ordered Zr0.25Ti0.75O2 (#21), uniaxially strained by -1.5% along [001] by PBEsol -> lattice parameter a 5.440 Å, b 9.958 Å, c 5.333 Å, density 4.171 g/cc, ⟨d_NN⟩ 1.933 Å, minimum first-shell distance around Zr 2.037 Å
ordered Ga0.75Al0.25Sb (#115) by PBEsol -> lattice parameter a 4.340 Å, c 12.21 Å, density 5.218 g/cc, ⟨d_NN⟩ 2.652 Å
rutile VO2 (#136) by PBEsol -> lattice parameter a 4.540 Å, c 2.806 Å, density 4.763 g/cc, ⟨d_NN⟩ 1.907 Å; vs expt.: a = 4.54 Å (rutile, X-ray diffraction), density 4.65 g/cm³ (C4 (rutile type))
Pb2ZrSnO6 (#123) by LDA -> lattice parameter a 4.093 Å, c 8.102 Å, density 8.813 g/cc, ⟨d_NN⟩ 2.194 Å, minimum distance from Pb to any other atom 2.858 Å
MgScPtSi (#186), uniaxially strained by -4.5% along [1-100] by PBEsol -> lattice parameter a 4.174 Å, c 8.823 Å, density 7.097 g/cc, ⟨d_NN⟩ 2.568 Å, minimum first-shell distance around Pt 2.418 Å, maximum distance from Pt to its first-shell neighbors 2.486 Å
TaVO5 (#11), 3 GPa by r²SCAN -> lattice parameter a 3.884 Å, b 3.704 Å, c 12.34 Å, density 5.833 g/cc, ⟨d_NN⟩ 1.796 Å, minimum first-shell distance around V 1.600 Å
rocksalt ZrN by PBEsol -> lattice parameter a 4.552 Å, density 7.410 g/cc, ⟨d_NN⟩ 2.276 Å, minimum first-shell distance around Zr 2.276 Å, maximum distance from Zr to its first-shell neighbors 2.276 Å; vs expt.: a = 4.56 Å (cubic, 298 K), density 7.3 g/cm³ (B1, X-ray)
ordered Ge0.5Si0.5O2 (#5), 3 GPa by PBEsol -> lattice parameter a 4.713 Å, b 8.759 Å, c 8.094 Å, density 3.275 g/cc, ⟨d_NN⟩ 1.645 Å, minimum first-shell distance around Si 1.605 Å
In5AlN6 (#25) by PBE -> lattice parameter a 3.479 Å, b 10.53 Å, c 4.931 Å, density 6.301 g/cc, ⟨d_NN⟩ 2.088 Å
ordered In0.25Ga0.5Al0.25Sb (#8) by PBE -> lattice parameter a 14.82 Å, b 4.470 Å, c 7.754 Å, density 5.042 g/cc, ⟨d_NN⟩ 2.709 Å, β (conventional cell) 100.0 deg
C14 YOs2 (P63/mmc), -1.5% biaxial strain in the (0001) plane by r²SCAN -> lattice parameter a 5.188 Å, c 9.070 Å, density 14.74 g/cc, ⟨d_NN⟩ 2.742 Å, minimum first-shell distance around Os 2.534 Å, maximum distance from Os to its first-shell neighbors 2.737 Å; vs expt.: unstrained YOs2 (hexagonal Laves C14, MgZn2-type, P63/mmc): a = 5.307, c = 8.79 Å (300 K, powder XRD)
HfNbGe2Si2 (C2), -1% uniaxial strain along [010] by PBE -> lattice parameter a 5.054 Å, b 8.593 Å, c 5.131 Å, density 8.093 g/cc, ⟨d_NN⟩ 2.646 Å, minimum first-shell distance around Hf 2.679 Å
Ba3Ti2SnO9 (#65), -3% isotropic strain within the (001) plane by PBE -> lattice parameter a 5.588 Å, b 16.76 Å, c 4.184 Å, density 6.529 g/cc, ⟨d_NN⟩ 2.137 Å, minimum first-shell distance around Ti 1.930 Å
Pb2Mn3O8 (#166) by PBE+U -> lattice parameter a 5.943 Å, c 17.95 Å
GaAlO3 (#161), -0.75% isotropic strain within the (0001) plane by PBEsol -> lattice parameter a 4.854 Å, c 13.27 Å, density 5.327 g/cc, ⟨d_NN⟩ 1.877 Å, minimum first-shell distance around O 1.869 Å, maximum distance from O to its first-shell neighbors 2.087 Å
YScN2 (P3m1) by PBEsol -> lattice parameter a 3.301 Å, c 16.16 Å, density 5.289 g/cc, ⟨d_NN⟩ 2.319 Å
layered perovskite Sr2MoO4 (I4/mmm), at 4 GPa by PBEsol -> lattice parameter a 3.850 Å, c 12.72 Å, density 5.907 g/cc, ⟨d_NN⟩ 2.100 Å, minimum first-shell distance around O 1.925 Å, maximum distance from O to its first-shell neighbors 2.088 Å; vs expt.: Sr2MoO4 (K2NiF4 type, tetragonal, I4/mmm) at ambient pressure: a = 3.917, c = 12.859 Å (powder X-ray diffraction)
FeCo4 (#12), uniaxially strained by +2% along [100] by PBEsol -> lattice parameter a 8.305 Å, b 2.463 Å, c 6.042 Å, density 9.080 g/cc, ⟨d_NN⟩ 2.430 Å, minimum first-shell distance around Fe 2.463 Å
ordered Cd0.8Hg0.2S0.2Se0.8 (#160), 4 GPa by PBEsol -> lattice parameter a 4.188 Å, c 51.25 Å, density 6.386 g/cc, ⟨d_NN⟩ 2.552 Å, minimum first-shell distance around Se 2.574 Å, maximum distance from Se to its first-shell neighbors 2.592 Å
SrNi2B2O6 (#140) by PBE+U -> lattice parameter a 9.219 Å, c 6.564 Å
Li2CaSiO4 (I-42m), at 10 GPa by PBEsol -> lattice parameter a 4.939 Å, c 6.112 Å, density 3.253 g/cc, ⟨d_NN⟩ 1.785 Å, minimum first-shell distance around O 1.633 Å, maximum distance from O to its first-shell neighbors 1.633 Å; vs expt.: Li2CaSiO4 (I-42m) at ambient pressure: a = 5.047, c = 6.486 Å (diffraction)
Cs2ZrF4Br2 (#123), uniaxially strained by -1% along [001] by PBE -> lattice parameter a 4.520 Å, density 3.947 g/cc, ⟨d_NN⟩ 2.630 Å, minimum first-shell distance around Zr 1.981 Å, maximum distance from Zr to its first-shell neighbors 1.981 Å, average transverse strain 0.035 %
HfZr2CN2 (#5), uniaxially strained by +2.4% along [010] by PBE -> lattice parameter a 5.622 Å, b 10.03 Å, c 5.622 Å, density 8.909 g/cc, ⟨d_NN⟩ 2.286 Å, minimum first-shell distance around N 2.269 Å
ordered Ge0.25Si0.75O2 (#12) by LDA -> lattice parameter a 8.420 Å, b 5.451 Å, c 4.222 Å, density 4.883 g/cc, ⟨d_NN⟩ 1.771 Å, β (conventional cell) 90.41 deg
MgSn7O8 (#107) by PBE+D3(BJ) -> lattice parameter a 3.852 Å, c 37.48 Å, density 5.872 g/cc, ⟨d_NN⟩ 2.188 Å
Sb2SSeTe (#160), -0.75% isotropic strain within the (0001) plane by PBE+D3(BJ) -> lattice parameter a 4.027 Å, c 28.46 Å, density 6.008 g/cc, ⟨d_NN⟩ 2.863 Å, minimum first-shell distance around Te 2.946 Å, maximum distance from Te to its first-shell neighbors 2.946 Å
MnPS3 (#12), uniaxially strained by +1.5% along [010] by rev-vdW-DF2 -> lattice parameter a 5.965 Å, b 10.55 Å, c 6.666 Å, density 3.011 g/cc, ⟨d_NN⟩ 2.150 Å, minimum first-shell distance around P 2.042 Å; vs expt.: MnPS3 (monoclinic layered, C2/m): a = 6.077, b = 10.55, c = 6.805 Å (powder XRD, on the paper's own axes)
ZrSi3C2Ge2 (R3m), at 10 GPa by PBEsol -> lattice parameter a 2.995 Å, c 42.73 Å, density 5.173 g/cc, ⟨d_NN⟩ 2.088 Å, minimum first-shell distance around Ge 2.413 Å, maximum distance from Ge to its first-shell neighbors 2.604 Å
ScInAl2O6 (#146), -1% isotropic strain within the (11-20) plane by PBEsol -> lattice parameter a 5.076 Å, c 13.13 Å, density 5.223 g/cc, ⟨d_NN⟩ 1.915 Å, minimum first-shell distance around Sc 2.045 Å, maximum distance from Sc to its first-shell neighbors 2.200 Å
SiC (#187) by rev-vdW-DF2 -> lattice parameter a 3.097 Å, c 6.644 Å, density 2.412 g/cc, ⟨d_NN⟩ 1.788 Å, minimum first-shell distance around C 1.788 Å, maximum distance from C to its first-shell neighbors 1.788 Å; vs expt.: SiC (phase not stated): density 3.2 g/cm³ (fiber)
ordered Zr0.5Ti0.5Si (#31), +1.2% isotropic strain within the (001) plane by PBE -> lattice parameter a 3.773 Å, b 6.851 Å, c 5.151 Å, density 4.871 g/cc, ⟨d_NN⟩ 2.561 Å, minimum first-shell distance around Si 2.462 Å
RbPbI2Br (#47), input space group Pmmm, No. 47 by PBEsol -> lattice parameter a 4.497 Å, b 5.788 Å, c 8.291 Å, density 4.820 g/cc, ⟨d_NN⟩ 3.264 Å, minimum distance from Pb to any other atom 2.894 Å